Calculated properties

Ni4La6N6Sb3P in Amm2, #38 by r2SCAN meta-GGA → density 7.264 g/cm³, mean distance to the nearest neighbour 2.232 Å, lattice constant a 5.569 Å, lattice constant b 5.561 Å, lattice constant c 22.86 Å, mean distance from P to its nearest neighbour 1.706 Å
BaPt4In6 in P-6m2, Pb substituting for In (12-fold site), 1 in 18 by HSE06 hybrid DFT → density of states within about 0.4 eV of the Fermi level 0.294 states/eV per atom
Ir3La7 in P6_3mc, #186, neutral hydrogen interstitial, 40-atom supercell by DFT (PBEsol) → density of states within about 0.4 eV of the Fermi level 1.000 states/eV per atom
CuBaSeF in P4/nmm, #129, (100) surface plane, film 8.3 angstroms in thickness by HSE06 hybrid DFT → ionization energy 4.15 eV; vs observed: CuBaSeF (P4/nmm): ionisation energy = 5.17 eV (film, XPS/UPS)
VTi2Si6 in C222, #21, (001) surface plane, film 19.4 angstroms in thickness by DFT (PBEsol) → surface energy 2.06 J/m²
La7YHf6 in Amm2 by MS0 → formation energy 0.15 eV per atom
IrMg3Ca2 in P6_3/mmc, #194, (10-10) surface plane, film 10.2 angstroms in thickness by mBEEF → density of states within about 0.2 eV of the Fermi level 0.630 states/eV per atom
YLuO4, (010)-cut slab, slab thickness of about 7 Å, indexed in the ordered cell, Lu atoms nearest the surface replaced with Sc by TM → ionization energy 4.34 eV
CoO2 in R-3m, sheet, 1 layer by r²SCAN+D3(BJ) → mean distance to the nearest neighbour 1.853 Å, height between the outermost atoms 1.865 Å, lattice constant a 2.773 Å
PdIr9W2 in P4/mmm, #123, nickel atom occupying a palladium lattice site, sublattice concentration 1/4 by r2SCAN meta-GGA → lattice constant a 3.868 Å, lattice constant c 11.54 Å, mean distance from the doped site to its 12 nearest neighbours 2.728 Å, change in volume per atom -0.488 %
SnSi5 in P3m1, #156, neutral silicon-on-tin antisite (site 1 of 2), 36-atom cell, Sn-rich growth conditions by DFT (PBEsol) → formation energy -0.79 eV
SnHgAg2S3Se in Cm, #8, oxygen atom occupying a sulfur lattice site (site 1 of 2), sublattice concentration 1/12 by HSE06 hybrid DFT → substitution energy -0.19 eV
Tl5LaTe4 in C2/m, #12 by HSE06 hybrid DFT → theoretical smallest direct gap 1.712 eV
TiSi2-type Al2Ru by DFT (PBEsol) → volume 13.8 Å³ per atom
GaTi4C2As in P-6m2, #187, (11-20) surface plane, film 6.2 angstroms in thickness by DFT (PBEsol) → work function 3.60 eV
AlPt2Y3Mg3 in P31m, #157, neutral magnesium-on-aluminum antisite, 54-atom supercell, referenced to the pure elements by HSE06 hybrid DFT (remark: doubtful: it includes the strain energy of another functional's geometry) → formation energy 0.79 eV